tetragonal Y3Cu2Al (space group P4/mmm) by DFT-r2SCAN -> mean atomic volume 22 Å³ per atom
NaZnAsO4 (space group I-4), +1% uniaxial strain along [100] by SevenNet-l3i5 (machine-learned potential) -> strain-induced change in total energy 0.174 meV/atom, stress along the uniaxial loading direction (positive for tension) 0.370 GPa
hexagonal CaMg6Sc (space group P-6m2), lattice fixed to that of CaMg6Y by r2SCAN+SOC -> electronic DOS in a window of about ±0.2 eV centered on the Fermi energy 0.736 states/eV per atom
cubic RuAgZnSn (space group F-43m) by HSEsol -> mean atomic volume 16 Å³ per atom
rutile-type iridium dioxide, +3% [001] uniaxial strain, lateral dimensions fixed by LAK -> electronic DOS in a window of about ±0.2 eV centered on the Fermi energy 0.539 states/eV per atom, strain-induced change in total energy 17.50 meV/atom, stress along the uniaxial loading direction (positive for tension) 17.36 GPa
orthorhombic PdP2O6 (space group Pmna), +3% uniaxial strain parallel to [100] by DFT-r2SCAN -> mean atomic volume 14 Å³ per atom [expt.: unstrained PdP2O6 (Pmna): volume = 13.41 Å³/atom (diffraction)]
trigonal TaMoS3Te (space group P3m1), -2% isotropic strain within the (0001) plane by r2SCAN+D3(BJ) -> DOS spin polarization near E_F -65.55 %, mean biaxial stress (tension positive) -3.818 GPa
trigonal Zn6S3Se2Te (space group P3m1) by DFT-r2SCAN -> reciprocal of the direction-averaged inverse hole effective mass 0.329 mₑ
Hg3Zn5S5Se3 (space group P3m1) by optB86b-vdW (remark: doubtful: it includes the strain energy of another functional's geometry) -> enthalpy of formation -0.5 eV per atom
CsCl-type PdAl, -1.2% isotropic strain within the (001) plane by PET-MAD-S 1.6 (machine-learned potential) -> strain-induced change in total energy 1.557 meV/atom, mean biaxial stress (tension positive) -1.423 GPa
tetragonal TiRuAuSn (space group I-4m2) by OFR2 -> mean atomic volume 16 Å³ per atom
rhombohedral YInS2 (space group R-3m) by DFT-PBEsol (remark: doubtful) -> CBM effective mass 0.89 mₑ